Calculated properties

Within HSE, CoVTe2 [Cmce] is found to have a calculated band gap of 0.34 eV.

Experiment gives PrLuSe3 (Cmcm) a band gap of 1.56 eV (powder, diffuse reflectance). Within G0W0@PBE, PrLuSe3 [Cmcm] (on the r2SCAN+rVV10 structure) (remark: 4f levels left out) is found to have a calculated band gap of 1.33 eV.

BiCuF6 [Fm-3m, cubic] was studied in r2SCAN+U, where its calculated band gap equals 0.76 eV.

Within HSE, MgNi2O4 [C2/m, monoclinic] is found to have a calculated band gap of 1.42 eV.

Within HSE, Sr3Mn4O12 [P-3m1] is found to have a calculated band gap of 0.19 eV.

Within GW (G0W0@r2SCAN), La2O2Se (lanthanum oxyselenide) [P-3m1, trigonal] is found to have a calculated band gap of 3.82 eV.

Within r2SCAN+rVV10, AsBi2Ca5 [Pnma, orthorhombic] is found to have a calculated band gap of 0.75 eV.

Experimentally, ThO2 (Fm-3m) has a band gap of 5.4 eV (fluorite (cubic), single crystal, spectroscopic ellipsometry). ThO2 [Fm-3m] (on the r2SCAN structure) was studied in HLE17, where its calculated band gap equals 4.64 eV.

Within G0W0@PBE, pyrochlore yttrium dititanate (on the r2SCAN structure) is found to have a calculated band gap of 4.60 eV.

Within HSE, TlFeVS3 [P21/m] is found to have a calculated band gap of 1.26 eV.

Measurements on AgGaS2 (I-42d) find a band gap of 2.56 eV. tetragonal silver gallium disulfide (on the r2SCAN structure) was studied in G0W0@r2SCAN, where its calculated band gap equals 2.59 eV.

O1-NiO2 [P-3m1] was studied in GW (G0W0@r2SCAN), where its calculated band gap equals 1.91 eV.

AgCuHgS4Sn [I-4, tetragonal] was studied in GW (G0W0@HSE06), where its calculated band gap equals 0.97 eV.

Cu2GeHgS2Se2 [C2, monoclinic] was studied in GW (G0W0@HSE06), where its calculated band gap equals 0.96 eV.

Sr2ZnPtO6 [I4/m] was studied in HSE, where its calculated band gap equals 0.16 eV.

Within r2SCAN+rVV10, Tl2AgU2S6 [C2/m] is found to have a calculated band gap of 0.00 eV.